Simulation summary

Formula  Symmetry  Case  Functional  Remark  Result  experiment
tetragonal Bi1 K1 O6 Ti2  I-42m, #121  -  PBE  -  average volume per atom 12.1 Å³ per atom  -
cubic Au1 Zn3  Pm-3m, #221  -  MACE-MPA-0 (machine-learned potential)  -  average volume per atom 15.4 Å³ per atom  Au1 Zn3 (Pm-3n): volume = 15.43 Å³/atom (diffraction)
Mn6IrNiN2  P4/mmm  at 5 GPa  MACE-MPA-0 (machine-learned potential)  -  average volume per atom 10.5 Å³ per atom  -
RbLiSO  P3m1  -  PBE  -  length of lattice vector a 4.628 angstrom; lattice constant c 10.11 angstrom; mass per unit volume 2.488 g cm⁻³; average nearest-neighbor distance 2.130 angstrom  -
rhombohedral ordered Ge0.25Si0.75  R3m, #160  (0001)-plane biaxial strain: +4.5%  GFN1-xTB (tight binding)  without LO-TO splitting  ω_max(Γ) 389 cm^-1  Ge0.25Si0.75 (diamond-type random alloy, Fd-3m): highest zone-centre phonon = 502 cm⁻¹ (film, 300 K, Raman scattering)
monoclinic sodium carbonate  -  (010)-plane biaxial strain: +2%  PET-OMAD-S+D3(BJ) (machine-learned potential)  -  average volume per atom 11.4 Å³ per atom  unstrained Na2CO3 (C2/m): volume = 11.39 Å³/atom (110 K, diffraction)
hexagonal Li1 P1 Ru1  P-62m, #189  -  PBEsol  doubtful  lattice constant c 3.245 angstrom  -
tetragonal N2 Si1 Zr1  P4/mmm, #123  -  PET-MAD-S 1.6 (machine-learned potential)  -  average volume per atom 11.3 Å³ per atom  -
trigonal Al2 C4 Mo3 Ti3  P3m1, #156  -  SevenNet-l3i5 (machine-learned potential)  -  lowest zone-center optical phonon frequency (negative if imaginary) 48.61 cm^-1  -
monoclinic ordered GaP0.375As0.625  P2, #3  -  LAK  doubtful: it includes the strain energy of another functional's geometry  enthalpy of formation -0.51 eV per atom  -
cubic potassium bismuthide  -  -  PBEsol  -  average volume per atom 39.1 Å³ per atom  K3Bi (P63/mmc): volume = 45.17 Å³/atom (diffraction)
cubic magnesium plumbide  Fm-3m, #225  -  r2SCAN  without LO-TO splitting  ω_max(Γ) 216 cm^-1  -
tetragonal C3 Mo1 Si3 W2  I4mm, #107  -  r2SCAN  -  DOS within ~0.2 eV of E_F 0.368 states/eV per atom  -
triclinic Fe1 O5 Ru1 Ti1  P-1, #2  -  r2SCAN  -  largest on-site spin moment 3.750 Bohr magnetons  -
orthorhombic sulfur  Pmma, #51  -  MS2  -  DOS within ~0.4 eV of E_F 0.409 states/eV per atom  -
molybdenum disulfide  -  two-dimensional (2D) nanosheet  r2SCAN  -  calculated bandgap 1.68 eV  -
tetragonal Fe4 Mn1 Ni3 Pt2  P4mm, #99  -  PET-OMat-S (machine-learned potential)  -  elastic constant C44 116.0 GPa; Voigt-Reuss-Hill Poisson ratio ν_VRH 0.293; polycrystalline longitudinal elastic wave velocity v_l 5.142 km/s; transverse wave speed c_T in a polycrystalline solid 2.783 km/s; Debye temperature derived from elastic moduli 399.8 K  -
tetragonal F1 Mn1 Sb1 Sr1  P4/nmm, #129  (001)-plane biaxial strain: +1.5%  HSEsol  -  calculated bandgap 1.65 eV  -
anatase-type zirconia  I4_1/amd, #141  (110)-plane biaxial strain: -3%  r2SCAN  doubtful  m_h* (harmonic average over directions) 1.760 m₀  -
tetragonal ordered Ba0.5Ca0.5TiO3  P4/mmm, #123  +1% uniaxial deformation along [001]  r2SCAN+SOC  -  energy difference ΔE with respect to the unstrained lattice 1.034 meV per atom; σ (uniaxial, tension positive) 2.714 GPa  -
Ta2CrMoP4  Pm  -  PET-OMat-S (machine-learned potential)  without LO-TO splitting  ω_max(Γ) 423 cm^-1  -
WTeSe  -  sheet  PBEsol  doubtful  electron affinity 4.71 eV  -
tetragonal Ba1 Bi1 Cl1 Sr1  P4/mmm, #123  -  BLYP  -  lowest zone-center optical phonon frequency (negative if imaginary) 12.16 cm^-1  -
tetragonal N2 Ta1 Ti1  P4/mmm, #123  -  PBE  -  average volume per atom 10.2 Å³ per atom  -